First-principles data

Within r2SCAN, Ca2IrH6 (Fm-3m) is found to have a computed band gap Eg of 0.00 eV.
Within r2SCAN, Zr2ScC (#194) is found to have a magnetization M of 0.00 Bohr magnetons per atom.
MgTi2O10P2 (#2) was studied in r2SCAN, where its volume per atom equals 11.4 A^3/atom.
Within r2SCAN, CsCl3 (#166) is found to have an E_f of -1.24 eV per atom.
Within anisotropic Eliashberg theory in PBEsol, Pb6Sn (R-3m) is found to have an anisotropic Eliashberg Tc of 5.2 K.
Within PBEsol, Nb4Rb2O5F2 (#139) is found to have a volume per atom of 14.8 A^3/atom.
Within r²SCAN+D3, BiICl2 (Pnma) is found to have a volume per atom of 34.9 A^3/atom.
Within r2SCAN, GeSb2 (#62) is found to have a magnetization M of 0.00 Bohr magnetons per atom.
MgPtGa (Pnma) was studied in r2SCAN, where its magnetization M equals 0.00 Bohr magnetons per atom.
AlSnO4B (#62) (temperature: 300) was studied in r2SCAN, where its LTC in the direction of easiest heat flow at 300 K from the phonon Boltzmann equation at the r2SCAN level equals 9.84 W/(m·K), its average lattice thermal conductivity κL at 300 K without isotope scattering (Boltzmann transport equation, r2SCAN) equals 7.71 W/(m·K), its four-phonon contribution to the total scattering rate of heat-carrying phonons at 300 K (BTE, r2SCAN) equals 4 % and its phonon MFP at 50% of cumulative κL at 300 K from the Boltzmann transport equation with r2SCAN equals 61.2 nm.
VSnCsO4 (#156) was studied in r2SCAN, where its volume per atom equals 23.3 A^3/atom.
Within HSE06, YPb2SbO6 (#15) is found to have a computed minimum direct energy gap of 3.95 eV.
K3BP2 (#14) was studied in r²SCAN+rVV10, where its volume per atom equals 29.8 A^3/atom. As measured, K3BP2 (C2/c) has a volume of 29.20 Å³/atom (diffraction).
Within r2SCAN, HfNaS2 (#166) is found to have an E_f of -1.69 eV per atom.
AcYFr2S4 (#166) was studied in HSE06, where its computed minimum direct energy gap equals 3.53 eV.
Within r2SCAN, tetragonal BaO2 (#139) is found to have a mh* along the heaviest direction of 5.81 m0, a vertical energy spacing from the valence band edge to the next band below of 0.00 eV, a minimum energy separation to the next conduction band for states near the CBM of 1.69 eV and a minimum VB1–VB2 splitting over states near the VBM of 0.00 eV.
Within r2SCAN, ordered Cs2K0.5Li0.5GaF6 (#166) is found to have a mass density of 4.47 g cm⁻³, an energy above the lowest-energy combination of other phases of -6 meV atom⁻¹ and an atomisation energy per atom of 4.16 eV per atom.
Within r2SCAN, SnHgTl2Se4 (#121) is found to have a high-frequency dielectric constant ε∞ of 9.27.
Within r²SCAN+rVV10, Bi2Co2NbSc (#122) is found to have an electron DOS mass of 3.19 m0, a minimum directional electron effective mass of 1.04 m0, an electron effective mass in the heaviest direction of 4.86 m0, a splitting between the lowest and next conduction bands at the conduction band minimum of 0.23 eV, a hole DOS mass of 4.67 m0 and a mh* along the lightest direction of 1.51 m0.
Within r2SCAN, Os2CsB2 (#139) is found to have an E_f of 0.03 eV per atom.
Sn2Cu2Ba (#12) (compare: mixture) was studied in RPBE against the same mixture, where its RPBE formation energy with respect to the mixture of competing phases equals 5 meV atom⁻¹.
Li5Sc3 (P4/mmm) was studied in r2SCAN, where its magnetization M equals 0.00 Bohr magnetons per atom.
GaOBr (#59) was studied in r²SCAN+rVV10, where its volume per atom equals 17.5 A^3/atom.
Within r²SCAN+rVV10, AgBi2S3Br (P21/m) is found to have an E_f of -0.44 eV per atom.
Within r2SCAN, SrTc2Si2 (I4/mmm) is found to have a maximum atomic magnetic moment μ_max of 0.77 μ_B, a Js of 0.00 T, a spin polarization ratio at the Fermi energy (absolute value) of 0.0 % and an energy gain of the FM state over the most stable alternative spin configuration of -9.3 meV per magnetic atom.
LuHSe2 (#36) was studied in r²SCAN+D3, where its E_f equals -1.29 eV per atom.
Within PBEsol, 3R-RhAgO2 is found to have a mean phonon linewidth-to-frequency ratio at 300 K in PBEsol of 0.9 %, a lattice thermal conductivity along the least conductive direction at 300 K (BTE, PBEsol) of 33.41 W/(m·K), a κL,max/κL,min at 300 K from the PBEsol phonon BTE of 2.00, a phonon thermal conductivity κph in the best heat-conducting direction at 300 K (Boltzmann transport, PBEsol functional) of 66.81 W/(m·K), a PBEsol BTE phonon MFP at 50% thermal conductivity accumulation at 300 K of 81.3 nm and an average lattice thermal conductivity of the isotopically pure crystal at 300 K (BTE, PBEsol) of 56.15 W/(m·K).
In3Pd4Li (#229) was studied in r2SCAN, where its fraction of incident solar radiation absorbed by a flat surface equals 27 %, its −ε′/ε″ (633 nm) equals 1.64, its reflectance R at λ = 633 nm equals 72 %, its visible light transmittance of a film 10 nm thick equals 58 %, its absolute reflectance anisotropy between polarizations at 633 nm equals 0 points and its ratio of the second-largest to the largest principal plasma energy equals 1.
Within HSE06, wurtzite-derived BeSiN2 is found to have a computed band gap Eg of 6.50 eV.
Lu2O2Te (I4/mmm) (temperature: 300) was studied in Boltzmann equation in PET-MAD, on a structure that the potential relaxed and DFT didn't, where its relative coherence contribution to the lattice thermal conductivity at 300 K (BTE, machine-learned potential) equals 1 %, its four-phonon scattering fraction for heat-carrying phonons at 300 K (BTE, MLIP) equals 8 % and its thermal-conductivity-weighted median phonon mean free path at 300 K from the BTE with a machine-learning interatomic potential equals 17.7 nm.
zinc-blende PdH was studied in anisotropic Eliashberg theory in PBEsol, where its anisotropic Eliashberg Tc equals 0.0 K. Experimentally, PdH (Fm-3m) has a superconducting temperature of 9.1 K.
Within r²SCAN+rVV10 with independent particles and HSE06's gap, at long wavelengths, Al2MgGeSb4 (#82) is found to have a static birefringence Δn (IPA) of 0.061 and an independent-particle refractive index in the long-wavelength limit of 3.46.